{"formula": "CuSnO2", "sg": "P4mm", "xc": "PBE+D3(BJ)", "volume [Å³/atom]": 15.1}
{"formula": "intermetallic Pt2Al3", "sg": "P-3m1, #164", "xc": "MACE-MPA-0 (machine-learned potential)", "volume [Å³/atom]": 16.2}
{"formula": "MnPt5Ni6", "sg": "P4/mmm", "xc": "MACE-MPA-0 (machine-learned potential)", "volume [Å³/atom]": 13.2}
{"formula": "2H-SiGe", "case": "uniaxial strain ε = -1.2% along [11-20]", "xc": "Tersoff (force field)", "volume [Å³/atom]": 21.1}
{"formula": "magnesium zinc oxide MgZnO2", "sg": "Pmn21, #31", "case": "+1.6% isotropic strain within the (001) plane", "xc": "DFT (PBE)", "volume [Å³/atom]": 12.5}
{"formula": "Ba4BiSb", "sg": "Cmmm", "xc": "DFT (PBE)", "volume [Å³/atom]": 45.5}
{"formula": "cesium thallium bismuth bromide Cs2TlBiBr6", "sg": "P4/mmm, #123", "case": "ordered P4/mmm structure with 67% unlike-atom pairs", "xc": "PET-OMAD-S (machine-learned potential)", "volume [Å³/atom]": 40.8}
{"formula": "intermetallic TiMo7", "sg": "P2/m, #10", "xc": "DFT (PBE)", "volume [Å³/atom]": 15.8}
{"formula": "Cd1 S1 Te2 Zn2", "sg": "Cm, #8", "xc": "MACE-MPA-0 (machine-learned potential)", "volume [Å³/atom]": 28.3}
{"formula": "lepidocrocite (HFeO2)", "sg": "Cmcm", "case": "at 2.5 GPa", "experiment": "HFeO2 (Cmcm) at ambient pressure: volume 9.26 Å³/atom (diffraction)", "xc": "PET-OMat-S (machine-learned potential)", "remark": "not the ground state; doubtful: the cell's symmetry or starting geometry may have kept it from a lower structure", "volume [Å³/atom]": 9.0}
{"formula": "S1 Sn2 Te3", "sg": "Cm, #8", "case": "-1.5% isotropic strain within the (010) plane", "xc": "r²SCAN+D3(BJ)", "volume [Å³/atom]": 29.5}
{"formula": "sodium zinc antimonide", "sg": "P4/nmm, #129", "experiment": "volume 24.61 Å³/atom (diffraction)", "xc": "DFT (PBEsol)", "volume [Å³/atom]": 23.8}
{"formula": "tin silicide SnSi2", "sg": "P-3m1, #164", "xc": "revPBE", "volume [Å³/atom]": 25.6}
{"formula": "1T-NiTe2", "sg": "P-3m1", "case": "+2% biaxial strain in the (0001) plane", "experiment": "unstrained NiTe2 (P-3m1): volume 22.94 Å³/atom (diffraction)", "xc": "PBE+D3(BJ)", "volume [Å³/atom]": 22.1}
{"formula": "silver tetraiodomercurate", "sg": "I-4, #82", "experiment": "volume 36.01 Å³/atom (diffraction)", "xc": "GFN1-xTB (tight binding)", "volume [Å³/atom]": 37.2}
{"formula": "anti-CdCl2-type cesium oxide", "case": "+1.2% isotropic strain within the (0001) plane", "experiment": "unstrained Cs2O (R-3m): volume 33.10 Å³/atom (diffraction)", "xc": "DFT-LDA", "volume [Å³/atom]": 31.0}
{"formula": "intermetallic ScTaNb2Mn2", "sg": "Imm2, #44", "case": "-3% isotropic strain within the (001) plane", "xc": "DFT (PBEsol)", "volume [Å³/atom]": 15.5}
{"formula": "O6 Si2 Ti1", "sg": "C2, #5", "case": "-2.4% isotropic strain within the (001) plane", "xc": "DFT (PBEsol)", "volume [Å³/atom]": 14.0}
{"formula": "rock-salt MgS", "sg": "Fm-3m", "experiment": "volume 17.61 Å³/atom (diffraction)", "xc": "optB88-vdW", "volume [Å³/atom]": 18.0}
{"formula": "lithium indium oxide", "sg": "P4/nmm, #129", "case": "+1.5% isotropic strain within the (001) plane", "xc": "SevenNet-0+D3(BJ) (machine-learned potential)", "volume [Å³/atom]": 12.0}
{"formula": "rock-salt yttrium phosphide", "sg": "Fm-3m, #225", "experiment": "volume 22.69 Å³/atom (diffraction)", "xc": "DFT (PBE)", "volume [Å³/atom]": 22.8}
{"formula": "BeAl2CSi", "sg": "P3m1", "case": "at 3 GPa", "xc": "PET-MAD-S 1.6 (machine-learned potential)", "volume [Å³/atom]": 14.1}
{"formula": "intermetallic CoAgCu", "sg": "P3m1, #156", "case": "-4.5% isotropic strain within the (0001) plane", "xc": "EAM (force field)", "volume [Å³/atom]": 12.9}
{"formula": "zirconium nitride Zr2N", "sg": "P42/mnm, #136", "case": "at p = 4 GPa", "xc": "DFT (PBEsol)", "remark": "doubtful: two programs disagree under PBEsol", "volume [Å³/atom]": 15.4}
{"formula": "potassium platinum carbide K2PtC2", "sg": "P-3m1, #164", "case": "-1% isotropic strain within the (0001) plane", "xc": "DFT (PBEsol)", "volume [Å³/atom]": 23.0}
{"formula": "beta-cobalt aluminide", "xc": "SevenNet-l3i5 (machine-learned potential)", "volume [Å³/atom]": 11.6}
{"formula": "zinc-blende gallium arsenide", "experiment": "volume 22.59 Å³/atom (diffraction)", "xc": "SCAN", "volume [Å³/atom]": 22.7}
{"formula": "Ca3Zn2O5", "sg": "R-3m", "xc": "DFT (PBE)", "volume [Å³/atom]": 12.3}
{"formula": "C1 Hf1 N5 Ti5", "sg": "Cm, #8", "xc": "PET-MAD-S 1.6 (machine-learned potential)", "volume [Å³/atom]": 10.1}
{"formula": "Al1 B1 N1 P1", "sg": "P3m1, #156", "xc": "DFT-LDA", "volume [Å³/atom]": 12.7}
{"formula": "Cd2ZnS2Se", "sg": "Imm2", "xc": "PET-OMat-S (machine-learned potential)", "volume [Å³/atom]": 25.2}
{"formula": "zinc-blende mercury telluride", "case": "at p = 4 GPa", "experiment": "HgTe (F-43m) at ambient pressure: volume 34.01 Å³/atom (diffraction)", "xc": "r2SCAN meta-GGA", "volume [Å³/atom]": 32.8}